Simulation summary

Experiment gives unstrained Ni (Fm-3m) an ordered moment of 0.6 μB (for Ni, reduced to saturation at 0 K). When hcp nickel [P6₃/mmc, no. 194] (-2.4% biaxial strain in the (11-20) plane) is calculated with PW91, the density of states within about 0.2 eV of the Fermi level is 2.022 states/eV per atom, the mean Fermi velocity is 2.065 10⁵ m/s, the spin polarisation near the Fermi level is -83.66 %, the largest spin moment on one atom is 0.647 μB, the energy relative to the unstrained cell is 13.71 meV/atom and the mean in-plane stress, positive in tension is -7.742 GPa.
We ran DFT (LDA) on LaFe₂ [Fd3̄m, no. 227] (spins alternating (001) planes) and found that its density of states within about 0.2 eV of the Fermi level is 2.106 states/eV per atom, its largest spin moment on one atom is 1.106 μB and its spin polarisation near the Fermi level is -0.17 %.
When MoPAs [Cmc2₁, no. 36] (+3.6% uniaxial strain along [100], other dimensions held) is calculated with DFT-PBE, the density of states within about 0.2 eV of the Fermi level is 0.217 states/eV per atom, the energy relative to the unstrained cell is 16.10 meV/atom and the uniaxial stress, positive in tension is 8.774 GPa.
When Au₂CuInSn [P3m1, no. 156] (-1.5% biaxial strain in the (11-20) plane) is calculated with DFT-PBE, the density of states within about 0.2 eV of the Fermi level is 0.329 states/eV per atom, the energy relative to the unstrained cell is 1.238 meV/atom and the mean in-plane stress, positive in tension is -0.758 GPa.
When Cu₄AuAgSn₄ [Pm, no. 6] (on the lattice of Pd4AuAgSn4) is calculated with optB88-vdW, the density of states within about 0.2 eV of the Fermi level is 0.369 states/eV per atom.
When ZnAl2CGe [P3m1] is calculated with DFT-PBEsol, the density of states within about 0.2 eV of the Fermi level is 0.404 states/eV per atom.
Measurements on Pt (Fm-3m) find a shear modulus of 60.8 GPa (293 K), a Young's modulus of 165 GPa (298 K), a C11 of 347 GPa (cubic, single crystal, 298 K) and a C12 of 250.7 GPa (fcc, 298 K). We ran DFT-PBE on platinum and found that its density of states within about 0.2 eV of the Fermi level is 1.872 states/eV per atom, its mean Fermi velocity is 4.128 10⁵ m/s, its shear modulus (Hill average) is 60.00 GPa, its Young's modulus (Hill average) is 166.6 GPa, its elastic constant C11 is 311.4 GPa and its elastic constant C12 is 218.5 GPa.
We ran DFT (r2SCAN) on a 2D sheet of WTaS₂Te₂ and found that its density of states within about 0.2 eV of the Fermi level is 0.537 states/eV per atom.
When Ti3HfCN3 [Amm2] (+2.25% biaxial strain in the (100) plane, other dimensions held) is calculated with vdW-DF-C09, the density of states within about 0.2 eV of the Fermi level is 0.375 states/eV per atom, the energy relative to the unstrained cell is 20.70 meV/atom and the mean in-plane stress, positive in tension is 13.58 GPa.
Experimentally, SrRuO3 (Pnma) has an ordered moment of 1.4 μB (for Ru, at a low temperature, by neutron diffraction, on a powder). We ran PW91 on cubic perovskite SRO (at 6 GPa) (remark: not the ground state) and found that its density of states within about 0.2 eV of the Fermi level is 0.493 states/eV per atom, its spin polarisation near the Fermi level is 1.85 % and its largest spin moment on one atom is 1.124 μB.
When VZrS₂Se₂ [P3m1, no. 156] (on the lattice of HfZrS2Se2) is calculated with PBE+D3(BJ), the density of states within about 0.2 eV of the Fermi level is 0.537 states/eV per atom, the spin polarisation near the Fermi level is 83.98 % and the largest spin moment on one atom is 1.293 μB.
When Au₅CuSn₂ [Pmm2, no. 25] is calculated with DFT (r2SCAN), the density of states within about 0.2 eV of the Fermi level is 0.272 states/eV per atom.
When SnNbS2Se2 [P3m1] is calculated with rev-vdW-DF2, the density of states within about 0.2 eV of the Fermi level is 0.557 states/eV per atom.
We ran DFT-PBE on Cu3GaN [Pm-3m] and found that its density of states within about 0.2 eV of the Fermi level is 0.378 states/eV per atom.
We ran DFT-PBE on Sr₂MnReO₆ [Fm3̄m, no. 225] (remark: doubtful) and found that its density of states within about 0.2 eV of the Fermi level is 0.370 states/eV per atom, its spin polarisation near the Fermi level is -16.08 % and its largest spin moment on one atom is 2.971 μB.
We ran DFT-PBEsol on NbW₂Mo₂ [Fmmm, no. 69] (-1% biaxial strain in the (100) plane) and found that its density of states within about 0.2 eV of the Fermi level is 0.490 states/eV per atom, its energy relative to the unstrained cell is 5.479 meV/atom and its mean in-plane stress, positive in tension is -5.398 GPa.